Computed values

* Pt4SSe5Te2 (P1), neutral S-on-Pt antisite (site 4 of 4), 24-atom cell, from the pure elements: PET-OMat-S (machine-learned potential) (remark: doubtful: it includes the strain energy of another functional's geometry) E_form 2.52 eV
* Al5 As2 P3 (C2, monoclinic), neutral As vacancy, 30-atom cell, from the pure elements: r2SCAN+D3(BJ)-ATM (remark: doubtful: it includes the strain energy of another functional's geometry) E_form 4.73 eV
* MnCu4S5 (I-4), (100) surface, 4.0 Å film: BEEF-vdW total magnetic moment per atom 0.18 μ_B/atom
* (110) As1 O4 Pd1 surface (I4_1md, tetragonal), 4.6 Å film: hybrid DFT (HSE06) calculated band-gap energy 0.00 eV
* Y3LuAs2SbBi (Pm): BEEF-vdW (remark: doubtful: it includes the strain energy of another functional's geometry) formation energy per atom -1.19 eV atom⁻¹
* Ag2 Bi1 Cs4 P1 (Amm2, orthorhombic), neutral Ag vacancy, 32-atom cell, from the pure elements: SCAN+rVV10 (remark: doubtful: it includes the strain energy of another functional's geometry) E_form 1.24 eV
* IrInO4 (I41md), (110) surface, 4.6 Å film: optB88-vdW (remark: doubtful: it includes the strain energy of another functional's geometry) surface energy 1.29 J m⁻²
* K2ICl (P4/mmm): LAK average volume per atom 38.0 A^3/atom
* B20 nickel monosilicide, Si-site Sn, 1 in 16: DFT-PBEsol substitutional energy 1.56 eV
* Al1 Fe5 Si4 (P4/mmm, tetragonal): hybrid DFT (HSE06) mean density of states in a window of roughly ±0.2 eV centred on EF 0.126 states/eV per atom
* Mg2 Sn1 Ti1 (P4/mmm, tetragonal): hybrid DFT (HSE06) mean density of states in a window of roughly ±0.4 eV centred on EF 0.429 states/eV per atom
* SrCoRuGe2 (I-4m2), (100) surface, 8.2 Å film: DFT-PBEsol E_vac − E_CBM 4.01 eV
* sudovikovite (platinum diselenide), Pt-site Sn, 1 in 9: r2SCAN+rVV10 (remark: doubtful: it includes the strain energy of another functional's geometry) substitutional energy 0.00 eV
* FePd5, (010) film, about 11 Å thick, with Cu for the outermost Pd: DFT-PBEsol mean nearest-neighbour distance 2.553 Å, thickness between the outermost atoms 9.037 Å, nearest-neighbour separation between a substitutional atom and the host film 2.496 Å
* Ni5 Si2 (Cccm, orthorhombic), neutral Ni vacancy (13-fold site), 28-atom cell: r2SCAN+rVV10 mean density of states in a window of roughly ±0.4 eV centred on EF 0.556 states/eV per atom
* (110) Pt8 Ta1 surface (I4/mmm, tetragonal), 17.7 Å film: DFT (r2SCAN) surface energy 1.87 J m⁻²
* (100) S2 Sb6 Te7 surface (C2/m, monoclinic), 8.3 Å film: GAM (remark: doubtful: it includes the strain energy of another functional's geometry) surface energy -0.04 J m⁻²
* MgCdS2 (P-4m2), (100) surface, 18.3 Å film: HLE17 E_vac − E_CBM 4.51 eV
* ruthenium monoboride (P-6m2, hexagonal), Ru-site Co, 1 in 18: MACE-MPA-0 (machine-learned potential) substitutional energy 0.55 eV
* S1 Se2 Te1 Zr2 (Cm, monoclinic): r2SCAN+D3(BJ) average volume per atom 26.7 A^3/atom
* Mg1 Pt4 Sc1 Si2 (Amm2, orthorhombic), neutral Pt vacancy (site 2 of 2), 24-atom cell, from the pure elements: DFT (r2SCAN) E_form 2.09 eV
* α-rubidium azide, Rb-site Sr, 1 in 8: DFT (r2SCAN) unit-cell edge length a 6.227 Å, cell length c 7.583 Å, doped-site bond distance d_avg, averaged over the 8 nearest neighbours 2.741 Å, change in cell volume per atom -0.985 %
* (11-20) As1 Au1 Ca1 surface (P-6m2, hexagonal), 6.5 Å film: HSE12s (remark: doubtful: the k-mesh, or the interpolation on it, may be too coarse) mean density of states in a window of roughly ±0.2 eV centred on EF 0.164 states/eV per atom
* Ca3 In3 Zn8 (C2/m, monoclinic), In-site Si (8-fold site), 1 in 6: optB86b-vdW mean density of states in a window of roughly ±0.4 eV centred on EF 0.394 states/eV per atom
* C4 Si1 Ta1 Ti6 (P-6m2, hexagonal), Ta-site Nb, 1 in 4: DFT (r2SCAN) unit-cell edge length a 3.045 Å, cell length c 18.66 Å, doped-site bond distance d_avg, averaged over the 12 nearest neighbours 3.045 Å, change in cell volume per atom 0.077 %
* Al1 Mg3 Zn8 (Cm, monoclinic), neutral antisite Al on the Zn sublattice (site 2 of 4), 36-atom cell, from the pure elements: DFT (r2SCAN) E_form 0.29 eV
* As1 Cd2 Ge1 P3 Si1 (P1, triclinic): DFT (r2SCAN) orientationally averaged effective hole mass (harmonic average) 0.228 m_e, Voigt–Reuss–Hill shear modulus 38.62 GPa, polycrystalline Young's modulus (Hill) 98.86 GPa, ΔH_mix relative to Cd2Si2P3As (C2) and Cd2Ge2P3As (C2) -0.170 meV per atom, VRH Poisson's ratio 0.280, longitudinal sound velocity vl (polycrystalline) 5.270 km s⁻¹
* Pt4 S3 Se4 Te1 (Cm, monoclinic), neutral antisite Se on the S sublattice (site 1 of 3), 24-atom cell: rVV10 (remark: doubtful: it relaxed to a cell whose proportions differ from the given one's by over 8%) mean density of states in a window of roughly ±0.4 eV centred on EF 0.265 states/eV per atom
* CaIrSn (P-62m), (10-10) surface, 18.6 Å film: MS0 (remark: doubtful: it includes the strain energy of another functional's geometry) surface energy 1.23 J m⁻²
* Ag3 Sn1 (I4/mmm, tetragonal): r2SCAN+D3(BJ)-ATM average volume per atom 18.6 A^3/atom [experimental value: Ag3 Sn1 (Pmmn): volume 18.49 Å³/atom (diffraction)]
* indium sulfide (P-1, triclinic), S-site Se (site 1 of 3), 1 in 18: DFT-PBEsol unit-cell edge length a 3.912 Å, unit-cell parameter b 6.405 Å, cell length c 9.533 Å, doped-site bond distance d_avg, averaged over the 4 nearest neighbours 2.699 Å, change in cell volume per atom 1.594 %
* lakargiite (calcium zirconate): rev-vdW-DF2 calculated largest energy gap near the Fermi level 4.069 eV, calculated energy gap between occupied and unoccupied states 4.069 eV